Simulation summary

trigonal InBN2 [P3m1, #156] by GW (G0W0 from PBE) -> theoretical minimum direct band gap 1.397 eV
anti-Ruddlesden-Popper Ca4Sb2O [I4/mmm, #139], biaxially strained by -3% in the (001) plane, cell otherwise fixed by PBE0@PBE -> theoretical minimum direct band gap 2.551 eV
GaAlO3 [Cm] by PBE0@PBE -> theoretical minimum direct band gap 5.553 eV [experiment: GaAlO3 (alloy, R-3c): band gap 6.45 eV (film, XPS energy-loss onset)]
cubic perovskite BiAlO3 [Pm-3m, #221], under 2 GPa pressure by HSE06@PBE -> theoretical minimum direct band gap 3.048 eV
tetragonal ordered Mg0.5Zn0.5O [P4/mmm, #123], +3% uniaxial strain parallel to [110] by GW (G0W0 from PBEsol) -> theoretical minimum direct band gap 4.443 eV [experiment: Mg0.5Zn0.5O (alloy, P63mc): band gap 4.5 eV (film)]
tetragonal Sr2PbTi3O9 [P4/mmm, #123], +1% isotropic strain within the (001) plane by HSE06 hybrid DFT -> theoretical minimum direct band gap 3.444 eV
orthorhombic CsPbBr3 [Amm2, #38] by PBE+D3(BJ) -> theoretical minimum direct band gap 1.686 eV
monoclinic SnPbSeTe [P21/m, #11] by HSE06 hybrid DFT (remark: doubtful: the step to a band edge, which was taken from another method's bands, may not hold here) -> theoretical minimum direct band gap 0.315 eV